Simulation summary

SrNi2Si2 (I4/mmm, #139) | GGA-PBEsol (remark: without LO-TO splitting) | ω_max(Γ) 352 cm⁻¹
Pt2PbSi2 (P63/mmc, #194) | r²SCAN | cell length a 4.067 Å | unit-cell parameter c 13.01 Å | mass density 11.65 g cm⁻³ | ⟨dNN⟩ 2.490 Å
ordered Sn0.8Ge0.2Te (I4/mmm, #139), [001] axis strained uniaxially by -1.5% | GGA-PBEsol | average volume per atom 29.7 Å3/atom
Sc5GaN6 (C2/m, #12), +1% equibiaxial strain in (001) | MS1 | hole effective mass (harmonic mean over directions) 0.445 m₀
CeNi (Pm-3m, #221) | r²SCAN | average volume per atom 19.4 Å3/atom
CH7N7O4 (Pc), +3.6% biaxial strain in the (001) plane | PET-OMAD-S+D3(BJ) (machine-learned potential) | average volume per atom 9.2 Å3/atom [experiment: unstrained CH7N7O4 (Pc): volume 9.59 Å³/atom (293 K, diffraction)]
VCo3 (P63/mmc), -3% biaxial strain in the (0001) plane | PET-OMat-S (machine-learned potential) | energy relative to the unstrained structure 32.84 meV atom⁻¹ | avg. in-plane stress (+ = tension) -17.32 GPa
Si2C3 (R3m, #160), at 2 GPa | GFN1-xTB (tight binding) (remark: doubtful: it relaxed to a cell whose proportions differ from the given one's by over 8%) | electronic density of states near the Fermi level (within about 0.2 eV) 0.114 states/eV per atom
ordered LaCuAl0.5In0.5Ga2 (Pmm2, #25), +1.5% equibiaxial strain in (100) | GGA-PBEsol | average volume per atom 19.8 Å3/atom
Sc2PdCu (P4/mmm) | HSE | calculated energy band gap 0.00 eV
Nb4ZrC3 (P63/mmc, #194) | r²SCAN | mass density 7.485 g cm⁻³ | ⟨dNN⟩ 2.322 Å | cell length a 3.151 Å | unit-cell parameter c 25.74 Å | mean distance between the zirconium site and the 12 closest atoms 3.168 Å
ordered Ga0.75Al0.25N (P3m1, #156), [0001] axis strained uniaxially by +1.6% | DFT-LDA | conduction-band effective mass 0.21 m₀
SnH2F2 (C2/c, #15), at 4 GPa | HSE06+D3 | conduction-band effective mass 0.76 m₀
Ni4ZnO8 (R-3m, #166) | GGA-PBEsol | calculated energy band gap 0.00 eV
SnSeS (P2/m, #10) | r²SCAN | average volume per atom 25.7 Å3/atom
WMo15 (Pm-3m) | HSE | bulk modulus K 295 GPa
ordered HfIrCoGa0.5Al0.5 (P-4m2, #115), -2.4% equibiaxial strain in (001) | GGA-PBEsol | calculated energy band gap 0.00 eV
PdCo3GeSi3 (R3) | r²SCAN-L | formation energy -0.24 eV/atom
Rb5CuO2Te (P4/mmm, #123) | GGA-PBEsol | Hill-averaged shear modulus GH 9.39 GPa | VRH Young's modulus 24.68 GPa | C11 40.54 GPa | C12 8.85 GPa | C13 14.17 GPa
CsNa2Bi (Pmmn, #59), lattice fixed to that of RbNa2Bi | HSE12s | calculated energy band gap 0.56 eV
germanium selenide (GeSe) (P63/mmc, #194), +2.4% equibiaxial strain in (10-10) | HISS | electronic density of states near the Fermi level (within about 0.2 eV) 0.035 states/eV per atom | energy relative to the unstrained structure 8.651 meV atom⁻¹ | avg. in-plane stress (+ = tension) 2.531 GPa
Mo2Fe3Co (P63/mmc, #194) | MACE-MPA-0 (machine-learned potential) | Hill-averaged shear modulus GH 92.77 GPa | VRH Young's modulus 241.3 GPa | C11 323.3 GPa | C12 116.8 GPa | C13 141.6 GPa | C33 378.9 GPa
Cu3Se2 (Cmcm, #63) | PET-OMat-S (machine-learned potential) | formation energy -0.04 eV/atom [experiment: Cu3Se2 (P-421m): formation enthalpy -96.8 kJ/mol (298 K)]
La3TaS7 (Cmcm, #63) | M06-2X | calculated energy band gap 4.40 eV
MgPt5Al4 (P4/mmm, #123) | GGA-PBEsol | mass density 12.61 g cm⁻³ | ⟨dNN⟩ 2.640 Å | cell length a 2.977 Å | unit-cell parameter c 16.45 Å | d_avg (Pt site to first-shell neighbours) 2.799 Å
Mo3Al2 (P4/mbm, #127) | r²SCAN | cell length a 6.741 Å | unit-cell parameter c 3.345 Å | mass density 7.471 g cm⁻³ | ⟨dNN⟩ 2.530 Å
CdSc2HfO6 (P-6m2) | M11-L | reflectivity at 589 nm 12.40 % | n(589 nm) 2.086 | imaginary part of the refractive index at 589 nm 0.038 | n(193 nm) 2.131 | imaginary part of the refractive index at 193 nm 1.058
NbPt4S6Se4 (P3m1), +2.4% uniaxial strain along [11-20], other dimensions held | HSE | electronic density of states near the Fermi level (within about 0.4 eV) 0.131 states/eV per atom
Ba2PbTe3 (P-3m1, #164), -2% equibiaxial strain in (0001) | HSE | average volume per atom 39.7 Å3/atom
MnFe5Ga4 (P4/mmm), +1.12% shear strain between [100] and [001] | DFT-LDA | magnetic moment per atom 0.42 Bohr magnetons per atom
mercuric bromide (HgBr2) (Cmc21, #36) | HSE06@PBE | calculated smallest valence-to-conduction band gap at the same k-point 3.339 eV [experiment: band gap 3.5 eV (end member of Hg(Br,I)2 series)]
Ta2VFe3 (R-3m) | DFT-LDA (remark: doubtful) | bulk modulus K 282 GPa